First-principles data

PBEsol run on Nb2Si in I4/mcm finished: compression modulus = 204 GPa
HSE06 run on Mn2FeNi in Pmm2, orthorhombic, under 4 GPa pressure finished: atomic volume = 10 Å3/atom
r2SCAN-L run on ZnSiPAs in I212121, orthorhombic finished: atomic volume = 20 Å3/atom
LDA run on ZrPt3B in Pm-3m (remark: doubtful: the cell is unstable against strain in DFT) finished: elastic stiffness coefficient c11 = 347.0 GPa, elastic stiffness coefficient c12 = 180.8 GPa, elastic stiffness coefficient c44 = -55.26 GPa
MACE-MPA-0 (machine-learned potential) run on In6AlAs6Sb in R3m, rhombohedral finished: compression modulus = 50 GPa
r2SCAN run on Zn2HgAsI3 in Pm, monoclinic, +2.4% equibiaxial strain in (010) finished: calculated band gap Eg = 1.1 eV
PET-MAD-S 1.6 (machine-learned potential) run on Zn3Al in Cmmm, orthorhombic (remark: without LO-TO splitting) finished: ω_max(Γ) = 270 cm-1
rVV10 run on Nb2S in P4/nmm, +1% uniaxial strain along [110] (remark: without LO-TO splitting) finished: ω_max(Γ) = 300 cm-1
r2SCAN run on ZrNbSb in I4/mmm, +2% biaxial strain in the (100) plane finished: DOS within ~0.2 eV of EF = 0.561 states/eV per atom, ΔE vs. the undeformed cell = 6.846 meV per atom, average in-plane stress (tensile positive) = 2.480 GPa
r2SCAN run on MnCu4In in F-43m, +3% uniaxial strain along [110] finished: magnetic moment = 0.7 μB/atom
r2SCAN+SOC run on RbAgSe in P4/nmm finished: atomic volume = 28 Å3/atom
PBEsol run on InGaP2 in Cmmm, at 1.5 GPa finished: lowest zone-center optical phonon frequency (negative if imaginary) = 10.49 cm-1
PBEsol+DMFT run on V2NbCN2 in Imm2, orthorhombic finished: calculated band gap Eg = 0.0 eV
HSE06 run on Ti4GaPb in P-6m2, hexagonal finished: lowest zone-center optical phonon frequency (negative if imaginary) = 79.03 cm-1
PET-OMAD-S (machine-learned potential) run on Pt5Si in P-1 finished: atomic volume = 15 Å3/atom
HSE06 run on chalcopyrite magnesium silicon nitride finished: calculated smallest direct gap = 5.024 eV; vs experiment: MgSiN2 (Pna21): smallest direct gap 6.35 eV (film, optical transmittance)
HSE06 run on MgYAl in P63/mmc finished: DOS within ~0.2 eV of EF = 0.413 states/eV per atom
r2SCAN+rVV10 run on Ca3Fe2PbO9 in P-3m1, trigonal, in the Ba3Fe2PbO9 lattice finished: calculated band gap Eg = 0.0 eV
PBEsol+DMFT run on Cu2NiSiO4 in P2/m finished: max. long-lived d moment (PM state) = 1.865 Bohr magnetons, maximum instantaneous local moment of a d shell = 1.903 Bohr magnetons
r2SCAN run on LaY2LuO6 in P3m1 (remark: doubtful) finished: directional harmonic mean hole mass ⟨1/mh*⟩⁻¹ = 1.435 m_0
mBJ run on LiKHgTe in F-43m, cubic finished: conduction-band effective mass = 0.36 m_0
HSE06 run on Rb2PdS2 in Immm, orthorhombic finished: atomic volume = 27 Å3/atom
r2SCAN run on Li2AgF3 in Immm finished: directional harmonic mean hole mass ⟨1/mh*⟩⁻¹ = 1.536 m_0
PET-OMat-S (machine-learned potential) run on BaAg2VS4 in I222, orthorhombic finished: E_f = -0.9 eV per atom